{"formula": "1T-TiSe2", "sg": "P-3m1", "case": "sheet, 2 layers", "xc": "PBE+D3(BJ)", "electron work function [eV]": 5.34}
{"formula": "orthorhombic Ga5P4Sb", "sg": "Imm2, orthorhombic", "xc": "PET-MAD-S 1.6 (machine-learned potential)", "mean atomic volume [Å^3/atom]": 21.7}
{"formula": "trigonal EuGeN2", "sg": "P3m1, trigonal", "xc": "PET-OMat-S (machine-learned potential)", "lowest zone-centre optic mode frequency (negative when imaginary) [cm^-1]": 95.06}
{"formula": "orthorhombic CdSn3O4", "sg": "Amm2, orthorhombic", "case": "two-dimensional (2D) nanosheet, 2 layers", "xc": "PBE+D3(BJ)", "cleaving energy [J m-2]": 0.66}
{"formula": "rhombohedral HfNbCN", "sg": "R3m, rhombohedral", "case": "O-for-N substitution, 1 in 7", "xc": "DFT (LDA)", "density of electronic states g(E) within roughly 0.4 eV on either side of the Fermi level [states/eV per atom]": 0.318}
{"formula": "rhombohedral MgSnSTe", "sg": "R3m, rhombohedral", "case": "(11-20)-oriented surface, 10.1 Å film", "xc": "DFT (LDA)", "mean nearest-neighbour distance [Å]": 2.586, "film thickness (nucleus to nucleus) [Å]": 9.212, "smallest interatomic separation [Å]": 2.433}
{"formula": "fcc elemental cadmium", "xc": "DFT-PBEsol", "density of electronic states g(E) within roughly 0.2 eV on either side of the Fermi level [states/eV per atom]": 0.349, "average Fermi velocity [10⁵ m/s]": 14.86}
{"formula": "2H-SnS2", "sg": "P-3m1", "case": "sheet, 3 layers", "xc": "optB86b-vdW", "m_e* [m₀]": 0.39}
{"formula": "kesterite CZGeSe", "case": "neutral Ge vacancy, 32-atom cell", "xc": "DFT (LDA)", "calculated occupied-unoccupied gap [eV]": 0.000}
{"formula": "rhombohedral RuFeBr6", "sg": "R3, rhombohedral", "xc": "rev-vdW-DF2", "remark": "doubtful", "mean atomic volume [Å^3/atom]": 25.8}
{"formula": "trigonal Y3ScO6", "sg": "P3m1, trigonal", "case": "F-for-O substitution (next to 4 Y), 1 in 18", "xc": "HSEsol", "remark": "doubtful", "total magnetization of the cell [μB]": 0.000, "largest local magnetic moment (spin contribution) [μB]": 0.000}
{"formula": "β-carborundum", "case": "(110)-oriented surface, 6.2 Å film, hydrogen-capped", "xc": "PBEsol+D3", "calculated lowest direct bandgap [eV]": 2.378, "measured": "bulk SiC (cubic, F-43m): smallest direct gap 6.0 eV (300 K)"}
{"formula": "tetragonal scheelite bismuth vanadium tetraoxide", "sg": "I41/a, tetragonal", "case": "Cl-for-O substitution, 12.5% Cl", "xc": "r2SCAN+rVV10", "total magnetization of the cell [μB]": 1}
{"formula": "L21 NbRu2Al", "case": "(110)-oriented surface, 8.6 Å film", "xc": "vdW-DF-cx", "remark": "doubtful: it includes the strain energy of another functional's geometry", "γ_surf [J m-2]": 3.03}
{"formula": "tetragonal Pb2TiSnO6", "sg": "I4mm, tetragonal", "case": "F-for-O substitution (next to 1 Sn), 16.7% F", "xc": "PW91", "total magnetization of the cell [μB]": 1, "largest local magnetic moment (spin contribution) [μB]": 0.228}
{"formula": "orthorhombic diantimony triselenide", "case": "two-dimensional (2D) nanosheet, 1 layer", "xc": "rev-vdW-DF2", "ionization energy [eV]": 5.39, "measured": "Sb2Se3 (orthorhombic, Pbnm setting, Pnma): ionisation energy 5.13 eV ((100) face, XPS valence band edge and secondary electron cut-off)"}